- In3Se2S [C2/m], neutral selenium on the sulfur site, periodic cell with 36 atoms: HSE06+D3(BJ) calculated widest gap near the Fermi level 1.792 eV, calculated gap between filled and empty levels 1.792 eV
- hexagonal diamond silicon: M06-SX calculated widest gap near the Fermi level 0.764 eV, calculated gap between filled and empty levels 0.764 eV [lab value: band gap = 1.2 eV (4-layer polytype, optical transmission)]
- Sn2ZrHf2Se10 [P-3m1], phosphorus-on-selenium substitution (site 5 of 5), 1/30 substitution: HSE06+D3(BJ) calculated widest gap near the Fermi level 0.643 eV, calculated gap between filled and empty levels 0.000 eV
- ilmenite cadmium metastannate [R-3], nitrogen-on-oxygen substitution, 1/24 substitution: r²SCAN+D3(BJ)-ATM calculated widest gap near the Fermi level 1.318 eV, calculated gap between filled and empty levels 1.318 eV [lab value: undoped CdSnO3 (ilmenite, R-3): band gap = 3.07 eV]
- brownmillerite-type dicalcium aluminate, palladium-on-calcium substitution, Pd doping level: 25%: r²SCAN (remark: doubtful) calculated widest gap near the Fermi level 1.603 eV
- Pb2YSbO6 [C2/m], barium-on-yttrium substitution, 1/4 substitution: PBEsol calculated widest gap near the Fermi level 2.090 eV, calculated gap between filled and empty levels 0.000 eV
- MgZnSi2O6 [C2/c]: mTASK calculated widest gap near the Fermi level 6.476 eV, calculated gap between filled and empty levels 6.476 eV
- InGa7Se5S3 [P1]: HSE06+D3(BJ) calculated widest gap near the Fermi level 1.994 eV, calculated gap between filled and empty levels 1.994 eV